First-principles data

DFT-HSE06 predicts that ZnO (space group R3m) has a V/N of 11.9 Å3/atom. When ZnO (P63mc) is measured, the volume is 11.90 Å³/atom (293 K, diffraction). DFT-HSE06 gives TiSiTaC$_{3}$ (space group Imm2) a density of states N(E) averaged over approximately E$_{F}$ ± 0.2 eV of 0.192 states/eV per atom. DFT-PBEsol predicts that K$_{3}$Sc$_{3}$Se$_{2}$STe$_{3}$ (space group Cm) (+1.6% uniaxial strain along [100], other dimensions held) (remark: doubtful) has a mean clamped-ion dielectric constant of 7.864 and a direction-averaged n(0) of 2.804. HISS gives Ti$_{2}$Co$_{3}$NiAl$_{6}$ (space group I4mm) (at 3 GPa) a V/N of 12.4 Å3/atom. DFT-r2SCAN predicts that KAg3ZrSe4 (space group P-43m) (+1.6% uniaxial strain along [110]) has a lowest zone-center optical phonon frequency (negative if imaginary) of 36.05 cm^-1. DFT-PBEsol gives Cs2KPdCl5F (space group Cm) a polycrystalline shear modulus in the Voigt-Reuss-Hill approximation of 8.08 GPa, an E$_{VRH}$ of 21.40 GPa, a Poisson's ratio (Voigt–Reuss–Hill average) of 0.325, a v$_{L}$ (polycrystal) of 2.942 km/s, a polycrystalline transverse sound velocity of 1.498 km/s and a θ$_{D}$ from elastic constants of 164.5 K. LAK gives WRuNi$_{2}$ (space group I4/mmm) a density of states N(E) averaged over approximately E$_{F}$ ± 0.2 eV of 1.122 states/eV per atom and an energy difference ΔE with respect to the I$\bar{4}$m2 phase of 60.52 meV atom⁻¹. DFT-r2SCAN predicts that TiW3 (space group P4/mmm) has a lowest zone-center optical phonon frequency (negative if imaginary) of 142.5 cm^-1. DFT-r2SCAN predicts that Zn$_{3}$Pb$_{3}$Se$_{5}$Te (space group P3m1) (on the lattice of Zn3Hg3Se5Te) (remark: without LO-TO splitting) has a maximum zone-center phonon frequency (no LO-TO splitting) of 248 cm^-1. r²SCANh gives GaB$_{2}$P$_{3}$ (space group P3m1) (+1.6% biaxial strain in the (0001) plane) a V/N of 14.6 Å3/atom. DFT-PBEsol gives NiSc (space group Pm$\bar{3}$m) a density of states N(E) averaged over approximately E$_{F}$ ± 0.4 eV of 0.680 states/eV per atom and a highest Gamma-point phonon wavenumber of the calculated cell of 257.2 cm^-1. DFT-r2SCAN predicts that CoNi3 (space group I4/mmm) has an enthalpy of formation of 0.00 eV/atom.